DFT results

- ordered Cs0.5Rb0.25K0.25F (P2/m), at the lattice parameters of Cs2RbTlF4: PBEsol lowest optical phonon frequency at Γ (imaginary shown as negative) 44.70 cm⁻¹
- eta-Sn4Au (Ccce), under uniaxial strain of +1.5% in the [100] direction: r2SCAN+rVV10 density of states within about 0.2 eV of the Fermi energy 0.413 states/eV per atom
- MnZr3O (Pm-3m), -3% strain along [110], no Poisson relaxation: r²SCAN mean nearest-neighbour distance 2.370 angstrom, shortest O nearest-neighbour distance 2.191 angstrom, maximum first-shell bond length around oxygen 2.224 angstrom
- AlAuAgAsS4 (P1): HSE06 (remark: doubtful: it relaxed to a cell whose proportions differ from the given one's by over 8%) average volume per atom 23 Å³ per atom
- InSb3STeSe4 (Cm): r2SCAN+D3(BJ) average volume per atom 28 Å³ per atom
- TiSrP2O8 (P-3): HSE06 calculated lowest direct bandgap 4.497 eV, GH 21.85 GPa, polycrystalline Young's modulus (Hill) 56.61 GPa, elastic stiffness constant C11 82.85 GPa, elastic stiffness constant C12 12.25 GPa, elastic stiffness constant C13 37.99 GPa
- Cd2Ge2AsP3 (C2): r²SCAN electron effective mass 0.08 m₀
- Ba2CuO2F2 (I4/mmm), +1.8% shear strain between [110] and [001]: PBEsol (remark: without LO-TO splitting) ω_max(Γ) 541 cm⁻¹
- In3NiLa4 (Pmm2): HSE06 density of states within about 0.2 eV of the Fermi energy 0.618 states/eV per atom
- NaAlSe2 (C2), -1.2% uniaxial strain along [010]: r²SCAN lowest optical phonon frequency at Γ (imaginary shown as negative) 52.79 cm⁻¹, one-third of the trace of the high-frequency dielectric tensor 2.845, direction-averaged n(0) 1.687
- CdPb6Se7 (I4/mmm), -0.5% (110) biaxial strain: ωB97X (remark: doubtful: the k-mesh, or the interpolation on it, may be too coarse) calculated bandgap 7.6 eV
- ordered Na0.5Li0.5GaSe2 (I-4): PET-OMAD-S+D3(BJ) (machine-learned potential) average volume per atom 24 Å³ per atom
- Rb6OTe2 (Fm-3m): r2SCAN+D3(BJ)-ATM electron effective mass 0.32 m₀
- PbLi2GeS4 (I-42m), under uniaxial strain of -1.2% in the [001] direction: HLE16 calculated bandgap 3.0 eV [observed: unstrained PbLi2GeS4 (I-42m): band gap 2.41 eV]
- ZnMgLa2N (P4/mmm), at p = 4.5 GPa: HSE06 (remark: without LO-TO splitting) ω_max(Γ) 581 cm⁻¹
- GaBr2I (P-1): HSE06+D3 calculated bandgap 4.0 eV
- Li4IrO4 (C2/m): r²SCAN (remark: not the ground state; doubtful: two programs disagree under PBEsol) calculated bandgap 0.9 eV
- AgCoSc2 (P4/mmm), at p = 3 GPa: PBEsol density of states within about 0.2 eV of the Fermi energy 0.721 states/eV per atom, mean Fermi speed 3.939 10⁵ m/s, DOS spin polarization near EF 1.04 %, largest atomic spin magnetic moment 0.476 μB
- RbKSe (F-43m): PET-OMat-S (machine-learned potential) (remark: without LO-TO splitting) ω_max(Γ) 103 cm⁻¹
- GaAu3Ca2 (Pmm2), at the lattice parameters of Ba2Au3Ga: r²SCAN (remark: doubtful) density of states within about 0.2 eV of the Fermi energy 0.512 states/eV per atom
- BaHBrCl (Pm), at p = 1 GPa: optB88-vdW calculated lowest direct bandgap 5.148 eV
- ordered Hf0.5Zr1.5ZnIn (I4mm): PBEsol density of states within about 0.4 eV of the Fermi energy 0.793 states/eV per atom, GH 50.81 GPa, polycrystalline Young's modulus (Hill) 131.9 GPa, highest zone-center phonon frequency of the computed cell 224.1 cm⁻¹, ΔH_mix relative to Zr2ZnIn (P4/mmm) and Hf2ZnIn (P4/mmm) -1.276 meV per atom, polycrystalline Poisson's ratio ν (Hill average) 0.297
- Ti3MoIr2 (Cmmm): r²SCAN resistivity ρ at 300 K 19 micro-ohm cm
- pseudocubic Si3P4 (P-43m), -1.5% (110) biaxial strain: PBE0-1/3 calculated bandgap 1.9 eV